First-principles data

crystal & space group & system & expt. & method & remark & result \\
\hline
rock-salt NbC & Fm-3m & -0.8% biaxial strain in the (001) plane & unstrained NbC (Fm-3m): zone-centre TO phonon 567 cm⁻¹ (zone-centre optical mode, TO and LO not distinguished) & DFT (LDA) & without LO-TO splitting & highest zone-center phonon 578 cm-1 \\
GeSi2 & P3m1, No. 156 & (11-20) biaxial strain, ε = -1.6% & - & PET-OMAD-S (machine-learned potential) & - & volume 20 Å³/atom \\
La2ScAlO6 & C2/m & -1.5% biaxial strain in the (100) plane & - & DFT-r2SCAN & - & longest distance from La to its first shell of neighbours 2.525 Å; strain normal to the (100) plane 1.255 % \\
Ge5Si3 & P3m1, No. 156 & -2.4% uniaxial deformation along [11-20] & - & GFN1-xTB (tight binding) & without LO-TO splitting & highest zone-center phonon 443 cm-1 \\
tin disulfide & - & freestanding sheet & - & DFT-r2SCAN & - & ionization potential 7.1 eV \\
bcc Fe & Im-3m & - & volume 11.73 Å³/atom (diffraction) & CHGNet 0.3.0 (machine-learned potential) & - & volume 12 Å³/atom \\
CuScNF & P3m1, No. 156 & - & - & BLYP & doubtful & hole mass (harmonic mean over directions) 5.692 m_e \\
In2V2O3S3 & C2, No. 5 & (001) biaxial strain, ε = +0.8% & - & DFT-PBE & - & volume 17 Å³/atom \\